Computed values

Calculations on wurtzite BeO [P63mc] with MS0 yield a mean atomic volume of 6.8 Å^3/atom. As measured, it has a volume of 6.90 Å³/atom (diffraction). With DFT-PBEsol, we obtain for NbRu2CN2 [Amm2] a density of states N(E) averaged over approximately EF ± 0.2 eV of 0.607 states/eV per atom, an orientationally averaged unscreened plasma frequency of 3.355 eV and a ρ × λ (directional average) of 12.30 10⁻¹⁶ Ω m².